First-principles data

Calculations on rock-salt TaC (space group Fm-3m) with the RPA on the bulk modulus (on r2SCAN's orbitals) yield a B_0 (RPA) of 342 GPa. Experiment gives TaC (Fm-3m) a bulk modulus of 330 GPa.

With r2SCAN+U, we obtain for Ti2VO5 (space group C2/c, No. 15) an E_form of -3.0 eV/atom.

Calculations on GaAlTe3 (space group Cc) with r2SCAN+rVV10 yield an elastic shear modulus of 19 GPa and an E of 48 GPa.

With r²SCAN, we obtain for Ra3Ge4P6 (space group P21/m, No. 11) a net magnetization of 0.0 μB per atom.

Calculations on Co5O8 (space group F-43m) with r²SCAN yield a theoretical density of 5.58 g/cm3, an energy relative to competing phases of 59 meV/atom, an E_coh per atom of 4.78 eV/atom and a density of states at the Fermi level of 0.75 per eV per atom.

Calculations on LuMnSn2 (space group C2/m, No. 12) with r²SCAN yield a B_0 of 57 GPa.

With an optimally tuned hybrid with spin-orbit coupling, we obtain for ferroelectric lithium tantalate a calculated E_g of 5.9 eV. Measurements on LiTaO3 (R3c) find an optical gap of 4.7 eV (near-stoichiometric ferroelectric LiTaO3, UV-visible-NIR absorption).

Calculations on zinc-blende cadmium telluride with HSE06 yield a calculated E_g of 1.6 eV. Experimentally, CdTe (F-43m) has a band gap of 1.5 eV (bulk).

With r²SCAN, we obtain for rock-salt LaSb (space group Fm-3m) a B_0 of 56 GPa. When it is measured, the bulk modulus is 71.5 GPa (powder, high-pressure X-ray diffraction).

With r²SCAN, we obtain for Th5PSe4 (space group I4/m, No. 87) a volume per atom of 26 A^3/atom.

Calculations on Co7Zn (space group P-6m2, No. 187) with r²SCAN yield a net magnetization of 1.5 μB per atom.

Calculations on the (023) surface of SrInI3 (space group Cmcm, No. 63) with r2SCAN+rVV10 yield a surface formation energy of 0.2 J/m2.